Computed values

vdW-DF-cx gives YSc₂InN₄ in Pmm2 (+1% isotropic strain within the (010) plane) a computed E_g^dir of 0.669 eV.
mBJ gives Li2HgSiSe2Te2 in Fmm2 (+1.2% shear strain between [010] and [100]) a computed E_g^dir of 1.217 eV.
In experiments on CaSe (Fm-3m), the smallest direct gap is 4.9 eV. B3PW91 gives rock-salt CaSe in Fm-3m a computed E_g^dir of 4.689 eV.
GLLB-SC predicts that TlBiTe₂ in R3m has a computed E_g^dir of 1.199 eV.
GW (G0W0@HSE06) gives B₄P₃N in Imm2 ((010)-plane biaxial strain: +3%, cell clamped out of plane) a computed E_g^dir of 1.487 eV.
HSE06+D3(BJ) predicts that Zr₃S₂Se₄ in P3m1 has a computed E_g^dir of 1.717 eV.
Experiment gives LiVO3 (C2/c) a band gap of 3.1 eV (powder, 295 K, diffuse reflectance). BEEF-vdW predicts that LiVO₃ in Cm has a computed E_g^dir of 2.830 eV.
r²SCANh gives PtS2 in P63mc (-0.8% biaxial strain in the (0001) plane) a computed E_g^dir of 1.826 eV.
LDA gives chalcopyrite MgGeAs₂ (same cell size and shape as MgSiAs₂) a computed E_g^dir of 0.906 eV.
LDA gives CdZn5S4Se2 in P3m1 a computed E_g^dir of 1.186 eV.
TM predicts that HgSnCl₆ in R3̄ has a computed E_g^dir of 1.797 eV.
PBE0 gives InBiSe₂ in R3m a computed E_g^dir of 1.355 eV.
r2SCAN predicts that SrO₂ in Cmcm (+2.25% uniaxial strain parallel to [001]) has a computed E_g^dir of 3.392 eV.
Measurements on GaN (P63mc) find a band gap of 3.34 eV. vdW-DF-C09 predicts that GaN in R3m has a computed E_g^dir of 1.852 eV.
In the lab, PbTe (rocksalt, Fm-3m) shows a smallest direct gap of 0.32 eV (300 K, direct). WC predicts that PbTe in P63/mmc has a computed E_g^dir of 0.982 eV.
M05 predicts that In2PbBr2I2 in C2/m (+1.6% biaxial strain in the (100) plane) has a computed E_g^dir of 3.126 eV.
r²SCAN0 predicts that InAlO₃ in R3m (-3.6% isotropic strain within the (112̄0) plane) has a computed E_g^dir of 5.533 eV.
HSE06 predicts that Cd₃Hg₂SeTe₄ in R3m (-2.4% isotropic strain within the (101̄0) plane) has a computed E_g^dir of 0.599 eV, an energy relative to the unstrained structure of 8.188 meV/atom and a mean in-plane stress (negative in compression) of -1.605 GPa.
DD-PBE0 gives Ca3Se2Te in P-3m1 (at 3 GPa) a computed E_g^dir of 3.217 eV.
r2SCAN predicts that antiperovskite Sr₃PbO in Pm3̄m (remark: doubtful: the gap is so narrow that the bands may be crossed or inverted) has a computed E_g^dir of 0.057 eV.
HSE06 gives Al₂InGa₂As₅ in Cm (+1.2% isotropic strain within the (010) plane) a computed E_g^dir of 1.315 eV, an energy relative to the unstrained structure of 3.215 meV/atom and a mean in-plane stress (negative in compression) of 1.767 GPa.
In the lab, unstrained GaS (P63/mmc) shows a smallest direct gap of 2.79 eV (powder, diffuse reflectance). r²SCAN+D3(BJ) predicts that beta-GaS in P6₃/mmc (shear strain of +1.12% between the [11̄00] and [112̄0] directions) has a computed E_g^dir of 2.221 eV.
LDA gives HgCd3S4 in P-4m2 (on the lattice of HgZn3S4) a computed E_g^dir of 0.715 eV.
DD-RSH-CAM predicts that Na₂LaTlI₆ in R3 (pressure: 3 GPa) has a computed E_g^dir of 4.402 eV.